{"compound": "tetragonal gamma-lithium aluminate", "observed": "volume = 10.52 Å³/atom (diffraction)", "method": "r2SCAN", "mean atomic volume [Å³/atom]": 10.4}
{"compound": "Be9Te6Se2Br2", "space_group": "P-4m2", "method": "r2SCAN+rVV10", "mean atomic volume [Å³/atom]": 21.6}
{"compound": "cubic Laves phase LaRu2", "observed": "volume = 19.05 Å³/atom (diffraction)", "method": "PBE", "mean atomic volume [Å³/atom]": 19.1}
{"compound": "LuTeBr", "space_group": "Pmmn", "method": "r2SCAN+D4", "mean atomic volume [Å³/atom]": 33.5}
{"compound": "CaPoO3", "space_group": "R-3, rhombohedral", "method": "r2SCAN", "mean atomic volume [Å³/atom]": 15.4}
{"compound": "SrGeCl4", "space_group": "P2/c", "method": "vdW-DF-cx", "mean atomic volume [Å³/atom]": 26.3}
{"compound": "CsYCdTe3", "space_group": "Cmcm, orthorhombic", "method": "r2SCAN+rVV10", "mean atomic volume [Å³/atom]": 37.0}
{"compound": "LiInTe2O8", "space_group": "C2/c", "method": "r2SCAN", "mean atomic volume [Å³/atom]": 11.6}
{"compound": "SrZr2TeS3", "space_group": "I4/mmm, tetragonal", "method": "r2SCAN+rVV10", "mean atomic volume [Å³/atom]": 24.7}
{"compound": "PdAsS", "space_group": "P213, cubic", "observed": "volume = 17.56 Å³/atom (diffraction)", "method": "r2SCAN", "mean atomic volume [Å³/atom]": 17.9}
{"compound": "Lu2Nb2CN3", "space_group": "R-3m, rhombohedral", "method": "PBE", "mean atomic volume [Å³/atom]": 12.1}
{"compound": "Li2Zn2(CO3)3", "space_group": "R32, rhombohedral", "method": "r2SCAN", "mean atomic volume [Å³/atom]": 9.5}
{"compound": "RbCdPO4", "space_group": "P63, hexagonal", "method": "r2SCAN+rVV10", "mean atomic volume [Å³/atom]": 16.6}